Calculations on Sn replacing Si (SnSi) (site 1 of 2) in Nb3WSi2C6 (P3m1, no. 156) (sublattice concentration 1/6) with r²SCAN yield a lattice constant a of 3.269 Å, a lattice constant c of 16.85 Å, a mean distance from the doped site to its 4 nearest neighbours of 2.209 Å and a change in volume per atom of 2.250 %. Calculations on Hf3Cr2Mn7 (C2/m) with PBEsol yield a lattice constant a of 8.386 Å, a lattice constant b of 4.842 Å and a lattice constant c of 8.245 Å. With r²SCAN, we obtain for SnGe12Si (R3m, no. 160) a lattice constant a of 4.047 Å and a lattice constant c of 69.44 Å. With HSE06, we obtain for GeSiN2O (Pmm2, no. 25) a lattice constant a of 2.978 Å, a lattice constant b of 9.048 Å and a lattice constant c of 4.800 Å. With r²SCAN, we obtain for Y substituting for Mg (3-fold site) in Mg3BN3 (P63/mmc) (1 in 24) a lattice constant a of 3.595 Å, a lattice constant c of 15.80 Å, a mean distance from the doped site to its 3 nearest neighbours of 2.187 Å and a change in volume per atom of 2.113 %. With r²SCAN, we obtain for potassium at the rubidium position (9-fold site) in CdRb4P2 (R-3m) (1-in-16 replacement) a lattice constant a of 5.937 Å, a lattice constant c of 27.80 Å, a mean distance from the doped site to its 9 nearest neighbours of 3.701 Å and a change in volume per atom of -0.641 %. With r²SCAN, we obtain for F replacing N (FN) (site 1 of 2) in Ti4CN3 (Cmmm, no. 65) (doped with 16.7% fluorine) a lattice constant a of 6.083 Å, a lattice constant b of 8.606 Å, a lattice constant c of 3.037 Å, a mean distance from the doped site to its 6 nearest neighbours of 2.295 Å and a change in volume per atom of 2.694 %. Calculations on N replacing O (NO) (site 2 of 4) in Ba2MnO3 (C2/c, no. 15) (sublattice concentration 1/12) with HSE06 (remark: not the ground state) yield a lattice constant a of 5.858 Å, a lattice constant b of 11.52 Å, a lattice constant c of 12.76 Å, a mean distance from the doped site to its nearest neighbour of 1.847 Å and a change in volume per atom of -0.504 %. Calculations on Pd substituting for Ti in TiAl2 (I41/amd) (1 in 8) with r²SCAN yield a lattice constant a of 3.946 Å, a lattice constant c of 24.09 Å, a mean distance from the doped site to its 12 nearest neighbours of 2.813 Å and a change in volume per atom of -0.456 %. Calculations on Ca2Ni3P4 (P-4m2, no. 115) with r²SCAN yield a lattice constant a of 3.878 Å and a lattice constant c of 9.160 Å. Calculations on KCdCO3F (P-6c2, no. 188) with r²SCAN yield a lattice constant a of 5.124 Å and a lattice constant c of 8.900 Å. Measurements on KCdCO3F (P-6c2) find a = 5.135, c = 8.846 Å. Calculations on TiSi2C3 (P3m1, no. 156) with r²SCAN yield a lattice constant a of 3.146 Å and a lattice constant c of 7.865 Å.